DFT results

Formula	Space group	System	Theory	V/N [Å³ per atom]	measured
alpha-Cr	-	(001)-plane biaxial strain: +0.5%	TPSS	11.3	unstrained Cr (Im-3m): volume = 11.99 Å³/atom (diffraction)
C12H4I4O2S4	P-1, triclinic	under 1.5 GPa pressure	rVV10	15.6	C12H4I4O2S4 (P-1) at ambient pressure: volume = 17.76 Å³/atom (300 K, diffraction)
ordered Sr0.5Ca0.5AuGa	P-3m1, trigonal	-	r²SCAN	23.2	-
ScPd2Pb	Fm-3m	-	AM05	17.8	-
ordered Mo0.25W0.75Se1.75Te0.25	P3m1, trigonal	-	rVV10	22.0	-
Hg2Cd3Te5	R3m	-	PET-OMAD-S (machine-learned potential)	34.4	-
Sr3Ga2As4	C2/c, monoclinic	-	PET-OMAD-S+D3(BJ) (machine-learned potential)	25.2	-
Ge3Se2S	Amm2, orthorhombic	(001)-plane biaxial strain: +0.8%	rev-vdW-DF2	23.4	-
Pt8Al	I4/mmm, tetragonal	uniaxial strain ε = -1% along [001]	GGA-PBEsol	14.9	-
Li2MgY3S6	C2/m, monoclinic	-	PET-OMat-S (machine-learned potential)	19.9	-
Sr2AgAuBi2	P-4m2, tetragonal	uniaxial strain ε = -1% along [100]	PET-OMat-S (machine-learned potential)	31.0	-
Cu2InBSe4	C2	-	r²SCAN	20.6	-
B8 AlAs	-	(0001)-plane biaxial strain: +1%	LDA	18.0	unstrained AlAs (F-43m): volume = 22.67 Å³/atom (diffraction)
CTe2	Pbcn, orthorhombic	-	SCAN+rVV10	33.9	-
Cr5Rh	P4/mmm, tetragonal	-	SevenNet-0 (machine-learned potential)	12.4	-
MgZnSe2	P3m1	-	PET-MAD-S 1.6+D3(BJ) (machine-learned potential)	24.1	-